Simulation summary

Within PBE, Li4PtPdGa2 in R3m is found to have a lattice constant a of 4.295 Å and a lattice constant c of 21.05 Å.
Within PBE, lanthanum platinum aluminum silicide (La2PtAlSi2) in Imm2 is found to have a lattice constant a of 4.253 Å, a lattice constant b of 4.309 Å, a lattice constant c of 14.90 Å, a density of 6.763 g/cm³, a mean distance to the nearest neighbour of 2.709 Å and a shortest distance between two atoms of 2.426 Å.
Al substituting for Ti in Na2TiMoO6 in R3 (1 in 4) was studied in PBEsol, where its lattice constant a equals 5.365 Å, its lattice constant c equals 13.22 Å, its mean distance from the doped site to its 3 nearest neighbours equals 1.900 Å and its change in volume per atom equals -1.904 %.
Br substituting for Te (next to 3 Bi) in Ge2BiAsTe5 in P3m1 (20% Br) was studied in rev-vdW-DF2, where its lattice constant a equals 4.290 Å, its lattice constant c equals 16.98 Å, its mean distance from the doped site to its 3 nearest neighbours equals 3.107 Å and its change in volume per atom equals 2.484 %.
ordered Sn0.5Ge0.5 in P-6m2 was studied in LDA, where its lattice constant a equals 4.259 Å, its lattice constant c equals 7.031 Å, its density equals 5.752 g/cm³, its mean distance to the nearest neighbour equals 2.536 Å and its shortest distance between two atoms other than H equals 2.457 Å.
Experimentally, La2Al2I (P63/mmc) has a = 4.372, c = 17.605 Å. Within r2SCAN, lanthanum aluminum iodide (La2Al2I) in P6_3/mmc is found to have a lattice constant a of 4.398 Å and a lattice constant c of 17.80 Å.
Within r2SCAN, a Ga substitutional on Pt (Ga_Pt) (site 2 of 3) in intermetallic WMoPt3Al7 in P312 (dopant: Ga, 11.1%) is found to have a lattice constant a of 4.968 Å, a lattice constant c of 8.453 Å, a mean distance from the doped site to its 12 nearest neighbours of 2.776 Å and a change in volume per atom of 0.594 %.
Within PBE+D3(BJ), HfZrSe2Te2 in C2/m is found to have a lattice constant a of 14.27 Å, a lattice constant b of 3.792 Å, a lattice constant c of 6.578 Å, a density of 7.065 g/cm³, a mean distance to the nearest neighbour of 2.736 Å and a β of the conventional cell of 115.6 °.
Within PBEsol, Zn substituting for Ga in Ga2AlSb3 in I-4m2 (under -1% of biaxial strain in the (001) plane, 1 in 10) is found to have a lattice constant a of 4.300 Å, a lattice constant c of 18.47 Å, a mean distance from the doped site to its 4 nearest neighbours of 2.600 Å and a change in volume per atom of -0.355 %.
A Bi substitutional on Se (Bi_Se) in RuTeSe in Pmn2_1 (1 out of 8) was studied in PBEsol, where its lattice constant a equals 3.880 Å, its lattice constant b equals 6.218 Å, its lattice constant c equals 5.137 Å, its mean distance from the doped site to its 4 nearest neighbours equals 2.697 Å and its change in volume per atom equals 2.144 %.
A 2D sheet of AgP2BiSe6 was studied in PBE, where its lattice constant a equals 6.748 Å and its height between the outermost atoms equals 3.585 Å.
Within LDA, barium calcium antimonide (BaCa2Sb2) in P-3m1 is found to have a lattice constant a of 5.092 Å and a lattice constant c of 8.139 Å.
Pb substituting for Mg in Au3Mg2 in P-3m1 (25% Pb) was studied in PBEsol, where its lattice constant a equals 4.534 Å, its lattice constant c equals 5.704 Å, its mean distance from the doped site to its 11 nearest neighbours equals 3.137 Å and its change in volume per atom equals 3.712 %.
A Ga substitutional on Ge (Ga_Ge) (site 1 of 2) in SnGe2SeTe2 in Cm (1 out of 8) was studied in r2SCAN, where its lattice constant a equals 7.262 Å, its lattice constant b equals 4.182 Å, its lattice constant c equals 10.94 Å, its mean distance from the doped site to its 6 nearest neighbours equals 3.027 Å and its change in volume per atom equals -2.413 %.
platinum thallium silicide (Pt5TlSi) in P4/mmm (ε_biaxial = +2.25%, strain plane (001) in the ordered-cell basis) was studied in PBEsol, where its lattice constant a equals 4.048 Å and its lattice constant c equals 6.957 Å.
Within r2SCAN, V substituting for W in WReO6 in Fm-3m (1 in 4) is found to have a lattice constant a of 7.540 Å, a mean distance from the doped site to its 6 nearest neighbours of 1.897 Å and a change in volume per atom of -1.239 %.